First-principles data

[DFT (LDA)] trigonal Ag₂PdSn in P3m1: cell volume per atom = 17 A^3/atom
[DFT (r2SCAN)] orthorhombic TlTaS₃ in Pnma, +2.25% strain applied along the [100] axis: cell volume per atom = 24 A^3/atom; vs expt.: unstrained TlTaS3 (Pnma): volume 22.97 Å³/atom (diffraction)
[DFT (PBE)] trigonal Ba₂HfZrTe₆ in P-3m1, at p = 2 GPa: cell volume per atom = 33 A^3/atom
[PBEsol+D3(BJ)] wurtzite BeO in P6₃mc: cell volume per atom = 7 A^3/atom; vs expt.: volume 6.90 Å³/atom (diffraction)
[DFT (PBEsol)] tetragonal CeRuPO in P4/nmm: cell volume per atom = 16 A^3/atom
[PBE+D3] monoclinic La₂LuAlO₆ in C2/m: cell volume per atom = 13 A^3/atom
[DFT (PBEsol)] Pb3SnTi2O9 in Cmm2: cell volume per atom = 13 A^3/atom
[DFT (PBE)] rhombohedral NaBiS₂ in R-3m: cell volume per atom = 24 A^3/atom
[DFT (PBE)] WNbCN in Pmm2: cell volume per atom = 11 A^3/atom
[RPBE] tetragonal CsScBr₂Cl in P4/mmm, +1.5% (110) biaxial strain: cell volume per atom = 34 A^3/atom
[PET-OMat-S (machine-learned potential)] Sn7Ge in P-43m: cell volume per atom = 35 A^3/atom
[DFT (PBE)] tetragonal PdAuPb₄ in I422, +1.2% (001) biaxial strain: cell volume per atom = 26 A^3/atom
[PET-OMAD-S (machine-learned potential)] monoclinic Li₆SiMoO₈ in Pm, -1.5% (001) biaxial strain: cell volume per atom = 10 A^3/atom
[DFT (PBEsol)] cubic PdIn in Pm-3m, -3% strain applied along the [110] axis: cell volume per atom = 17 A^3/atom
[DFT (PBEsol)] rhombohedral GeSb₂Te₄ in R-3m, -1% (0001) biaxial strain: cell volume per atom = 29 A^3/atom
[DFT (PBE)] Mo₂GaC MAX phase: cell volume per atom = 13 A^3/atom
[AM05] rock-salt GeSe in Fm-3m: cell volume per atom = 22 A^3/atom; vs expt.: GeSe (Pnma): volume 22.57 Å³/atom (diffraction)
[DFT (PBEsol)] orthorhombic Ba₂MnVO₆ in Pmm2: cell volume per atom = 12 A^3/atom
[rigid-ion Morse (force field)] rocksalt ZnO in Fm-3m: cell volume per atom = 9 A^3/atom; vs expt.: ZnO (P63mc): volume 11.90 Å³/atom (293 K, diffraction)
[AM05] tetragonal Mg₃Cu₂P₂S in P4/mmm: cell volume per atom = 16 A^3/atom
[DFT (PBEsol)] monoclinic WO₃ in P2₁/c: cell volume per atom = 14 A^3/atom; vs expt.: WO3 (P4/nmm): volume 13.83 Å³/atom (diffraction)
[DFT (r2SCAN)] hexagonal Ta₂W₃CN₄ in P-6m2, -1% (11-20) biaxial strain: cell volume per atom = 10 A^3/atom
[DFT (PBE)] InGa4Sb5 in R3m: cell volume per atom = 31 A^3/atom
[DFT (PBEsol)] tetragonal Pb₂TiZrO₆ in P4/mmm: cell volume per atom = 13 A^3/atom